Computed values

1. MgGeO2 (P4/nmm): DFT-LDA calculated min. direct gap 0.620 eV
2. LiAgTa2O6 (R3), -1% biaxial strain in the (0001) plane: GGA-PBEsol calculated min. direct gap 2.249 eV
3. monoclinic HfO2 (P21/c), +1.5% biaxial strain in the (100) plane: HSE06@PBE calculated min. direct gap 5.885 eV; vs observed: unstrained HfO2 (monoclinic, P21/c): smallest direct gap = 5.61 eV (powder, 300 K, diffuse reflectance)
4. TiPbO3 (Pm-3m), on the lattice of PbSnO3: HSEsol calculated min. direct gap 2.807 eV
5. HfGeO4 (Pnc2): LAK calculated min. direct gap 3.936 eV
6. Hf3SiO8 (Immm), +1.6% uniaxial strain along [010]: HSE06@PBE calculated min. direct gap 4.648 eV
7. Ge5SiN8 (R-3m), +3% biaxial strain in the (0001) plane: DFT-LDA calculated min. direct gap 1.615 eV
8. Ga2CaSrH2F8 (I4/mmm), +2% biaxial strain in the (100) plane: GGA-PBE calculated min. direct gap 4.450 eV
9. ZnPdP4 (Pc): r²SCAN calculated min. direct gap 0.983 eV
10. AlCl3 (R-3c): GW (G0W0 from PBE) calculated min. direct gap 5.460 eV
11. GeZrO4 (Cmmm): PBE0@PBE calculated min. direct gap 3.978 eV
12. ZrTiPb2O6 (P4/mmm): optB86b-vdW calculated min. direct gap 2.292 eV
13. Ca2SeTe (R3m): HSE06@PBE calculated min. direct gap 3.236 eV
14. BaSb2O6 (P-31m), -0.8% biaxial strain in the (0001) plane: GGA-PBEsol calculated min. direct gap 3.328 eV
15. tetragonal scheelite BiVO4 (I41/a), started as I41/a: GGA-PBE calculated min. direct gap 2.221 eV
16. SrO2 (Cmmm), at 4 GPa: HSE calculated min. direct gap 4.836 eV